First-principles data

MgPd₂Pt (P4/mmm, No. 123) by r2SCAN meta-GGA => volume 15.2 Å³/atom
Cd₂Rb₂SnTe₄ (C2/m, No. 12), constrained to the Rb₂SnZn₂Te₄ lattice by r2SCAN meta-GGA => calculated smallest direct gap 1.342 eV
Al2NP (R3m), -1.2% biaxial strain in the (0001) plane by r²SCAN+D3(BJ) => energy relative to the unstrained cell 3.693 meV/atom, mean in-plane stress, positive in tension -3.315 GPa
CrB-type BNb by PET-OMat-S (machine-learned potential) => volume 11.6 Å³/atom; vs measured: volume 11.39 Å³/atom (diffraction)
LiNaO₄Te (I4̄, No. 82), uniaxial strain ε = +2.4% along [110] by mTASK => calculated band gap 5.24 eV
BaCuO₂SeSr (I4/mmm, No. 139) by HSE06 hybrid DFT => density of states within about 0.4 eV of the Fermi level 0.218 states/eV per atom, energy of mixing from Ba2CuO2Se and Sr2CuO2Se in the P4/mmm structure 14.59 meV/atom
D022 NbPd₃ (I4/mmm, No. 139), -1.5% equibiaxial strain in (110) by r²SCAN+SOC => density of states within about 0.2 eV of the Fermi level 0.445 states/eV per atom, mean Fermi velocity 4.761 10⁵ m/s, energy relative to the unstrained cell 8.375 meV/atom, mean in-plane stress, positive in tension -5.971 GPa
Al5P2As3 (C2) by DFT-LDA (remark: doubtful) => mean electron mass 0.31 m_e
CSc₄Se₃ (Cmmm, No. 65) by r²SCAN+D3(BJ) => volume 18.1 Å³/atom
Ag₅Rh (P4/mmm, No. 123) by SevenNet-l3i5 (machine-learned potential) (remark: without LO-TO splitting) => top optical phonon 175 cm-1
HgSb2S2Cl2 (C2/m) by DFT (PBEsol) (remark: doubtful) => mean electronic relative permittivity 9.249, long-wavelength refractive index (mean over directions) 3.041
MoS₄Sn (R3m, No. 160) by r²SCAN+rVV10 (remark: doubtful: the gap is so narrow that the bands may be inverted) => hole mass (harmonic mean over directions) 0.841 m_e
AgAu₅Si (P4/mmm, No. 123) by PET-OMAD-S (machine-learned potential) => elastic constant C44 34.93 GPa, Poisson's ratio (Hill average) 0.411, longitudinal speed of sound in a polycrystal 3.357 km/s, transverse speed of sound in a polycrystal 1.304 km/s, elastic Debye temperature 170.9 K
HfScZr₃ (Cm, No. 8) by r2SCAN meta-GGA => density of states within about 0.2 eV of the Fermi level 1.408 states/eV per atom
GeMn₂ (P6₃/mmc, No. 194), +1% equibiaxial strain in (0001) by HSE06 hybrid DFT (remark: doubtful) => energy relative to the unstrained cell 1.850 meV/atom, mean in-plane stress, positive in tension 1.565 GPa
Cs₂NbO₄Rb (I4̄2m, No. 121) by DFT (PBEsol) => elastic constant C13 25.48 GPa, elastic constant C33 46.02 GPa, elastic constant C44 6.03 GPa, Poisson's ratio (Hill average) 0.390, longitudinal speed of sound in a polycrystal 3.058 km/s, transverse speed of sound in a polycrystal 1.298 km/s
D1a MoNi₄, +3% equibiaxial strain in (001) by HSE06 hybrid DFT => lowest optical phonon at the zone centre (negative if imaginary) 177.2 cm⁻¹
Al₂La₂Sr (Cmmm, No. 65) by vdW-DF-C09 => density of states within about 0.2 eV of the Fermi level 1.217 states/eV per atom
Pt₃Sc₄ (R3̄m, No. 166) by r²SCAN+SOC => volume 19.4 Å³/atom
ordered Zn₀.₇₅Hg₀.₂₅S₀.₇₅Te₀.₂₅ (Pmm2, No. 25) by HSE06 hybrid DFT => calculated band gap 0.92 eV
InMn₂Rh (F4̄3m, No. 216) by r2SCAN meta-GGA (remark: not the ground state; without LO-TO splitting) => top optical phonon 232 cm-1
Sb2SeS3 (Cm) by rVV10 => mean electron mass 0.24 m_e
Bi2Sb4As3Se3 (P-1) by r2SCAN meta-GGA => density of states within about 0.4 eV of the Fermi level 0.458 states/eV per atom, highest zone-centre vibration of the computed cell 159.8 cm⁻¹
chalcopyrite GeMgP₂ by MACE-MPA-0 (machine-learned potential) => volume 22.3 Å³/atom